formula  symmetry  system  measured  functional  remark  result
Mo₄S₇Se  P3m1  at 2 GPa  -  optB88-vdW  -  hole mass (harmonic mean over directions) 0.836 m_e
Cr₂FeO₄  Fd3̄m  -  -  GGA-PBEsol  -  density of states within about 0.4 eV of the Fermi level 0.463 states/eV per atom; spin polarisation near the Fermi level 84.48 %; largest spin moment on one atom 3.014 μB
rock salt BrK  Fm3̄m  -  -  PBE+D3  -  hole mass (harmonic mean over directions) 1.429 m_e
D022 TaAl3  I4/mmm  -  density 7.02 g/cm³ (298 K), a = 3.84 Å (tI8)  GGA-PBEsol  -  density 6.971 g/cm³; mean distance to the nearest neighbour 2.709 Å; lattice constant a 3.831 Å; lattice constant c 8.502 Å; mean distance from the Al site to its 12 nearest neighbours 2.810 Å
F₃Mg₂PSn  P4/mmm  -  -  SevenNet-l3i5 (machine-learned potential)  -  volume 17.9 Å³/atom
BiNbO₄  Pnna  -  volume 13.83 Å³/atom (diffraction)  r²SCAN  -  volume 14.0 Å³/atom
Cd₂N₄SiSn  Pc  under +4.5% shear between [010] and [001]  -  WC  -  mean electron mass 0.12 m_e
F₄KLiMn  P6₃  -  -  PBE+U  -  largest spin moment on one atom 4.620 μB
Cu₂HfMgO₄  P6̄m2  using the MgCu₂TiO₄ cell parameters  -  GGA-PBE  doubtful  density of states within about 0.2 eV of the Fermi level 0.502 states/eV per atom
GaInN₄Sb₂  Pm  -  -  MACE-MPA-0 (machine-learned potential)  -  shear modulus (Hill average) 19.26 GPa; Young's modulus (Hill average) 50.65 GPa; Poisson's ratio (Hill average) 0.315; longitudinal speed of sound in a polycrystal 3.534 km/s; transverse speed of sound in a polycrystal 1.837 km/s; elastic Debye temperature 235.3 K
Al₂GaSb₃  P3m1  -  -  PET-MAD-S 1.6 (machine-learned potential)  -  elastic constant C44 22.85 GPa
HfMoN₂O₂  C2/m  -  -  GGA-PBEsol  -  volume 13.6 Å³/atom
Al₂AsP  P3m1  -  -  GGA-PBE  -  lowest optical phonon at the zone centre (negative if imaginary) 87.58 cm⁻¹; mean electronic relative permittivity 8.808
GeNi₄Si₃  R3  -  -  GGA-PBEsol  -  volume 11.5 Å³/atom
FeMnNi₂  I4̄m2  (001) plane strained biaxially by +2.4%  -  LDA  not the ground state  net moment 1.79 μB/atom
IrRu₃  P6̄m2  -  -  r²SCAN  -  volume 13.7 Å³/atom
Li3ScAs2Mo2O14  P-1  -  -  LDA  doubtful: it includes the strain energy of another functional's geometry  energy of formation -2.26 eV/atom
CuNiRu  Fmm2  at 5 GPa  -  LDA  -  density of states within about 0.2 eV of the Fermi level 1.378 states/eV per atom; mean Fermi velocity 2.689 10⁵ m/s
Ge₇Sn₅  P3  -  -  PET-OMat-S (machine-learned potential)  -  lowest optical phonon at the zone centre (negative if imaginary) 41.91 cm⁻¹
CrN  P6₃/mmc  -  -  GGA-PBE  -  density of states within about 0.2 eV of the Fermi level 0.754 states/eV per atom
GeSiTi₂  Pmmm  -  -  GGA-PBEsol  without LO-TO splitting  top optical phonon 369 cm-1
PbSi5N8  R-3m  +1.5% biaxial strain in the (0001) plane  -  GGA-PBEsol  -  lattice constant a 5.736 Å; lattice constant c 14.19 Å; density 5.663 g/cm³; mean distance to the nearest neighbour 1.871 Å; shortest distance from Pb to its first shell of neighbours 2.148 Å; longest distance from Pb to its first shell of neighbours 2.148 Å
Sc2GaN3  Immm  on the lattice of Sc2InN3  -  GGA-PBEsol  -  shear modulus (Hill average) 80.11 GPa; Young's modulus (Hill average) 202.1 GPa
As₂S₃  C2/m  -  As2S3 (P21/c): volume 23.14 Å³/atom (diffraction)  PET-MAD-S 1.6+D3(BJ) (machine-learned potential)  doubtful: it relaxed to a cell whose proportions differ from the given one's by over 8%  volume 22.4 Å³/atom